Calculations on TiNbC₂ in P4/mmm, No. 123 with PBEsol yield an average volume per atom of 10.5 Å³/atom.

With r2SCAN, we obtain for La₃HgN in Pm3̄m, No. 221 (at a pressure of 1 GPa) an average volume per atom of 26.2 Å³/atom.

Calculations on cubic perovskite CaHfO₃ (at a pressure of 12 GPa) with PET-OMat-S+D3(BJ) (machine-learned potential) yield an average volume per atom of 12.8 Å³/atom.

With SevenNet-l3i5 (machine-learned potential), we obtain for Hf₃ZrS₈ in P4̄m2, No. 115 an average volume per atom of 20.8 Å³/atom.

Calculations on Cr₂PAs in P6̄m2, No. 187 (at a pressure of 1.5 GPa) with PBE yield an average volume per atom of 14.7 Å³/atom.

Calculations on HfSSe in P3m1, No. 156 with PBE+D3(BJ) yield an average volume per atom of 22.9 Å³/atom.

With SevenNet-l3i5 (machine-learned potential), we obtain for MgZnGe₂O₆ in R3, No. 146 an average volume per atom of 10.2 Å³/atom.

When C (R-3m) is measured, the volume is 8.74 Å³/atom (diffraction). Calculations on rhombohedral graphite (C) (initial space group R3̄m, form 2) with optB86b-vdW yield an average volume per atom of 8.7 Å³/atom.

With PET-OMAD-S (machine-learned potential), we obtain for HfTiSi₄ in Amm2, No. 38 an average volume per atom of 14.9 Å³/atom.

Calculations on Cd₂Hg₂SeTe₃ in Pm, No. 6 with Stillinger-Weber (force field) yield an average volume per atom of 32.3 Å³/atom.

With PET-OMAD-S+D3(BJ) (machine-learned potential), we obtain for NbP in I4₁md, No. 109 (at a pressure of 4 GPa) an average volume per atom of 14.7 Å³/atom.

Experiment gives unstrained CsCl (Pm-3m) a volume of 34.84 Å³/atom (diffraction). With PET-OMAD-S (machine-learned potential), we obtain for CsCl in Pm3̄m, No. 221 (-4.5% biaxial strain parallel to (110)) an average volume per atom of 31.6 Å³/atom.